Calculated properties

La2SeSHF in P3m1, 1 + 1 superlattice by GGA-PBEsol → mean electronic relative permittivity 7.110, long-wavelength refractive index (mean over directions) 2.666, birefringence (extraordinary less ordinary index) -0.003
Cd₂GaNaO₄ in I4̄2m by PBEsol+U (remark: doubtful) → mean electronic relative permittivity 4.657, long-wavelength refractive index (mean over directions) 2.158
GeO₄PbSr₂ in Pmm2 by r²SCAN → mean electronic relative permittivity 4.105, long-wavelength refractive index (mean over directions) 2.026
zinc blende beryllium selenide, at 5 GPa by GGA-PBEsol → mean electronic relative permittivity 6.204, long-wavelength refractive index (mean over directions) 2.491, birefringence (extraordinary less ordinary index) 0.000; vs measured: BeSe (F-43m) at ambient pressure: electronic permittivity 6.1
CsO₆TaTe in P312 by AM05 → mean electronic relative permittivity 3.313, long-wavelength refractive index (mean over directions) 1.820, birefringence (extraordinary less ordinary index) -0.328
NaAuHPS4 in P1 by GGA-PBEsol → mean electronic relative permittivity 4.692, long-wavelength refractive index (mean over directions) 2.166
Ag₂HfLiNaS₄ in P4̄2m by AM05 → mean electronic relative permittivity 4.352, long-wavelength refractive index (mean over directions) 2.086, birefringence (extraordinary less ordinary index) -0.220
CaF₆HgZn in Imm2 by r²SCAN+D4 → mean electronic relative permittivity 2.711, long-wavelength refractive index (mean over directions) 1.646
Ca₃PbS₈Sr₃ in R3̄m by r²SCAN (remark: doubtful) → mean electronic relative permittivity 5.169, long-wavelength refractive index (mean over directions) 2.273
O₈P₂SrZr in C2/m, on the lattice of SrZrAs2O8 by GGA-PBEsol → mean electronic relative permittivity 3.063, long-wavelength refractive index (mean over directions) 1.750
BaHOAt in C2/m by GGA-PBEsol → mean electronic relative permittivity 3.752, long-wavelength refractive index (mean over directions) 1.937
Cs4RbCuO2S in P4/mmm by r²SCAN (remark: doubtful) → mean electronic relative permittivity 3.273, long-wavelength refractive index (mean over directions) 1.809
BrGaH in Immm by GAM → mean electronic relative permittivity 3.852, long-wavelength refractive index (mean over directions) 1.963
Ag₅F₈Sc in C2/m by r²SCAN → mean electronic relative permittivity 3.044, long-wavelength refractive index (mean over directions) 1.745
BaCa₂Sb₂ in P3̄m1 by EV93 → mean electronic relative permittivity 7.373, long-wavelength refractive index (mean over directions) 2.715
Ga₂MgSe₂Te₂ in C2 by r²SCAN → mean electronic relative permittivity 6.756, long-wavelength refractive index (mean over directions) 2.599
K2PtCl6-type rubidium hexachloroplumbate, on the lattice of Rb2PoCl6 by GGA-PBEsol (remark: doubtful) → mean electronic relative permittivity 3.227, long-wavelength refractive index (mean over directions) 1.796
Al₃As₂GaSb₂ in Pmm2 by r²SCAN+D4 (remark: doubtful) → mean electronic relative permittivity 10.25, long-wavelength refractive index (mean over directions) 3.201
AgBaCuO₂ in C2/c by GGA-PBEsol → mean electronic relative permittivity 6.270, long-wavelength refractive index (mean over directions) 2.504
SiGeO4 in I-4 by GGA-PBEsol → mean electronic relative permittivity 2.516, long-wavelength refractive index (mean over directions) 1.586, birefringence (extraordinary less ordinary index) 0.012
C₃Si₂Ti in Pmm2 by GGA-PBEsol (remark: doubtful) → mean electronic relative permittivity 11.06, long-wavelength refractive index (mean over directions) 3.326
Sr2Cu2MgO2Se2 in I4/mmm by GGA-PBEsol (remark: doubtful) → mean electronic relative permittivity 6.976, long-wavelength refractive index (mean over directions) 2.641
CdSSeZn in Cm, +0.5% biaxial strain in the (001) plane by GGA-PBEsol (remark: doubtful) → mean electronic relative permittivity 6.825, long-wavelength refractive index (mean over directions) 2.612
InAl3As4 in Pmm2 by GGA-PBEsol (remark: doubtful) → mean electronic relative permittivity 10.53, long-wavelength refractive index (mean over directions) 3.245
Br₂Cl₂CsOTa in C2 by r²SCAN+D3(BJ)-ATM → mean electronic relative permittivity 3.620, long-wavelength refractive index (mean over directions) 1.903
CsPbSb in P6₃mc by GGA-PBEsol (remark: doubtful) → mean electronic relative permittivity 13.23, lattice thermal conductivity along the c axis at 300 K 0.849 W/(m K), long-wavelength refractive index (mean over directions) 3.637
SSi₂Te₃ in C2 by GGA-PBEsol (remark: doubtful) → mean electronic relative permittivity 9.041, long-wavelength refractive index (mean over directions) 3.007
AsAuCs₂ in Cmcm by GGA-PBEsol (remark: doubtful) → mean electronic relative permittivity 7.591, long-wavelength refractive index (mean over directions) 2.755
B₂Ba₂CdO₆ in C2/m, +2% uniaxial strain along [010] by N12 → mean electronic relative permittivity 3.430, long-wavelength refractive index (mean over directions) 1.852
alpha-Ga2O3 in R-3c, +4.5% uniaxial strain along [1-100] by r²SCAN+D4 → mean electronic relative permittivity 4.082, long-wavelength refractive index (mean over directions) 2.020; vs measured: Ga2O3 (R-3c): refractive index 2.01 (film, 269 nm, at 633 nm, spectroscopic ellipsometry); unstrained Ga2O3 (α, corundum, R-3c): electronic permittivity 3.69
SrCaCdAsP in Cmc21 by GGA-PBEsol (remark: doubtful) → mean electronic relative permittivity 10.39, long-wavelength refractive index (mean over directions) 3.224
RbK2TaSe4 in I-42m by r²SCAN+D3(BJ)-ATM → mean electronic relative permittivity 3.543, long-wavelength refractive index (mean over directions) 1.882, birefringence (extraordinary less ordinary index) -0.029